## SnZr<sub>3</sub>STe<sub>7</sub> in #156, -1.2% isotropic strain within the (0001) plane
rVV10 results
lowest optical phonon at the zone centre (negative if imaginary): 12.91 cm⁻¹

## chromatite (CaCrO<sub>4</sub>), at 10 GPa
PET-OMAD-S (machine-learned potential) results
volume: 12.2 Å³ per atom
lab value: CaCrO4 (I41/amd) at ambient pressure: volume 13.89 Å³/atom (diffraction)